r2SCAN+rVV10 predicts that silicon-I has an elastic constant C33 of 168 GPa, an elastic constant C44 of 81.1 GPa and an elastic constant C66 of 81.1 GPa. Experiment gives Si (Fd-3m) a C33 of 166.1 GPa (single crystal, sample axes, axes 1 and 2 not cube axes, laser ultrasonics group velocity) and a C44 of 80.36 GPa.

rev-vdW-DF2 gives fluorite europium(II) fluoride an elastic constant C33 of 115 GPa, an elastic constant C44 of 29.1 GPa and an elastic constant C66 of 29.1 GPa. Experimentally, it has a C44 of 29.9 GPa (fluorite, single crystal, 300 K, ultrasonic).

rVV10 gives scheelite-type hafnium germanate an elastic constant C33 of 309 GPa, an elastic constant C44 of 75.8 GPa and an elastic constant C66 of 102 GPa.

PBE0 predicts that orthorhombic potassium sulfate [Pnma, no. 62] has an elastic constant C33 of 49.0 GPa, an elastic constant C44 of 7.8 GPa and an elastic constant C66 of 17.6 GPa.

HSE06+D3 predicts that auricupride (AuCu₃) has an elastic constant C33 of 205 GPa, an elastic constant C44 of 91.5 GPa and an elastic constant C66 of 91.5 GPa. In experiments on it, the C44 is 68 GPa (L1_2, single crystal, 298 K).

r2SCAN0 gives cubic rubidium borohydride [F-43m, no. 216] an elastic constant C33 of 34.5 GPa, an elastic constant C44 of 5.9 GPa and an elastic constant C66 of 5.9 GPa.

PBE0 gives tetragonal WSi2 [I4/mmm] an elastic constant C33 of 608 GPa, an elastic constant C44 of 232 GPa and an elastic constant C66 of 225 GPa. In the lab, it shows a C33 of 552.3 GPa, a C44 of 211.6 GPa and a C66 of 217.5 GPa.

LAK gives Cr3Si-type trimolybdenum silicide an elastic constant C33 of 461 GPa, an elastic constant C44 of 116 GPa and an elastic constant C66 of 116 GPa. Experimentally, it has a C44 of 130 GPa (single crystal, nanoindentation).